Calculations on Y2FeC2 (space group C2/m) with r2SCAN (remark: doubtful) yield a volume of 15.9 Å^3/atom.

Calculations on the lithium hafnium zirconium nitride Li2Hf3ZrN6 (space group Cm) with PET-OMat-S (machine-learned potential) yield a volume of 11.7 Å^3/atom.

Calculations on Y4HfCN4 (space group I4/m) with r2SCAN yield a volume of 14.2 Å^3/atom.

Calculations on Ba2Cu2BiS5 (space group C2/m) with r2SCAN yield a volume of 23.7 Å^3/atom.

Calculations on the barium tantalum nitride Ba3TaN3 (space group Cmcm) with HSE06 yield a volume of 23.2 Å^3/atom.

With r2SCAN+D3(BJ), we obtain for Ca5ZnO6 (space group C2/m) a volume of 12.9 Å^3/atom.

With PBEsol, we obtain for the Au-Al compound Au4Al (space group Cmmm) a volume of 17.7 Å^3/atom. Experiment gives Au4Al (P213) a volume of 16.59 Å³/atom (diffraction).

With PBEsol, we obtain for SnSiO4 (space group P6_3mc) a volume of 22.4 Å^3/atom.

With HSE06, we obtain for La3Mo2WN6 (space group C2/m) a volume of 14.2 Å^3/atom.

Calculations on the Zr-Ir-Pd-Al compound Zr3Ir2PdAl3 (space group P-62m) with MACE-MPA-0 (machine-learned potential) yield a volume of 17.4 Å^3/atom.

With r2SCAN, we obtain for SiGeO4 (space group I-4) a volume of 15.3 Å^3/atom.

Calculations on the Ta-Re-Mo-Ir compound Ta4ReMo2Ir (space group Pmmm) with PBEsol yield a volume of 16.1 Å^3/atom.

With PBEsol, we obtain for KPbF2Br (space group Cmcm) a volume of 22.2 Å^3/atom.

Calculations on Fe5Pt5Pd2 (space group C2/m) with EAM (force field) yield a volume of 13.1 Å^3/atom.

Calculations on the cadmium zinc selenide CdZn2Se3 (space group P31m) with r2SCAN yield a volume of 24.7 Å^3/atom.

Calculations on double perovskite Ca2FeOsO6 with PBEsol (remark: doubtful) yield a volume of 11.1 Å^3/atom.

Calculations on the aluminum carbide Al4C3 (space group C2/m) with PBEsol (remark: doubtful: it relaxed to a cell whose proportions differ from the given one's by over 8%) yield a volume of 11.5 Å^3/atom. When Al4C3 (R3m) is measured, the volume is 11.39 Å³/atom (diffraction).

Calculations on Al2Si2P3Br3 (space group P31m) with PET-OMAD-S+D3(BJ) (machine-learned potential) yield a volume of 23.7 Å^3/atom.

With PET-OMat-S+D3(BJ) (machine-learned potential), we obtain for Cs2HfBr4ClI (space group I4mm) a volume of 36.9 Å^3/atom.

Calculations on the Mg-Zr-Rh-In compound MgZrRhIn (space group F-43m) with PET-MAD-S 1.6 (machine-learned potential) yield a volume of 18.1 Å^3/atom.

Calculations on Ba2MgBi2 (space group Cmc21) with HSE06 yield a volume of 40.4 Å^3/atom.

With SOGGA, we obtain for WPd2Pt (space group Fmmm) a volume of 14.6 Å^3/atom.

With rev-vdW-DF2, we obtain for ZrPtS3Te (space group P3m1) (remark: doubtful: it relaxed to a cell whose proportions differ from the given one's by over 8%) a volume of 22.6 Å^3/atom.

Calculations on FeCu4Se2S2 (space group Fmm2) with PBEsol yield a volume of 17.4 Å^3/atom.

With PBEsol, we obtain for Sr6TiMnSn2O14 (space group Amm2) a volume of 13.2 Å^3/atom.

Calculations on Ti3CrN4 (space group R-3m) with r2SCAN yield a volume of 9.3 Å^3/atom.

Calculations on MoPt2Si3 (space group Pmc21) with r2SCAN yield a volume of 14.7 Å^3/atom. When it is measured, the volume is 14.57 Å³/atom (293 K, diffraction).

Calculations on the zinc lead manganese oxide Zn2PbMnO6 (space group R3) with PBEsol+U yield a volume of 11.0 Å^3/atom.

Calculations on the Ti-Zr-Pd compound TiZr3Pd2 (space group P4mm) with PBEsol yield a volume of 18.5 Å^3/atom.

Calculations on the yttrium bismuth oxide YBiO3 (space group R-3) with MS0 yield a volume of 15.6 Å^3/atom.

Calculations on Ag2Nb2SeS5 (space group Cm) with r2SCAN yield a volume of 19.0 Å^3/atom.

With SevenNet-0 (machine-learned potential), we obtain for Ba3NbSn2O9 (space group P-3m1) a volume of 15.0 Å^3/atom.